DFT results

formula & symmetry & theory & volume [Å³/atom] & measured \\
\hline
La$_{2}$O$_{2}$(SO$_{4}$) & C2/c, #15 & BEEF-vdW & 14 & - \\
GdRu$_{2}$ & P6$_{3}$/mmc, #194 & optB88-vdW & 18 & - \\
LaRh & Cmcm, #63 & BLYP & 26 & - \\
Heusler Co$_{2}$FeGe & Fm$\bar{3}$m, #225 & rVV10 & 12 & - \\
BaV$_{2}$O$_{6}$·H$_{2}$O & P2$_{1}$2$_{1}$2$_{1}$, #19 & vdW-DF-cx & 13 & - \\
eta-TiNi$_{3}$ & P6$_{3}$/mmc, #194 & rev-vdW-DF2 & 12 & volume 11.67 Å³/atom (diffraction) \\
NbMn$_{2}$ Laves phase & - & MACE-MPA-0 (a learned potential that was trained on PBE), at its own relaxed structure and not DFT's & 13 & - \\
Ba2GdNbO6 & I4/m & r2SCAN+rVV10 & 15 & volume 15.33 Å³/atom (diffraction) \\
TlCuSe2 & I-42d & rVV10 & 27 & volume 24.81 Å³/atom (diffraction) \\
MoI$_{2}$ & Cmce, #64 & PET-OMATPES (a learned potential that was trained on r2SCAN), at its own relaxed structure and not DFT's & 37 & volume 34.64 Å³/atom (diffraction) \\
InVO4 & Cmcm & revPBE & 15 & volume 13.53 Å³/atom (diffraction) \\
3R-CuAlO$_{2}$ & - & hybrid DFT (HSE06) & 10 & volume 10.04 Å³/atom (diffraction) \\
α-Gd & - & BEEF-vdW & 34 & volume 33.10 Å³/atom (diffraction) \\
IrSe$_{2}$ & Pnma, #62 & r2SCAN-L & 20 & volume 19.35 Å³/atom (diffraction) \\
cubic perovskite RbCaF$_{3}$ & - & PBE+D3 & 18 & volume 17.56 Å³/atom (diffraction) \\
La3Te4 & I-43d & revPBE & 33 & volume 31.79 Å³/atom (diffraction) \\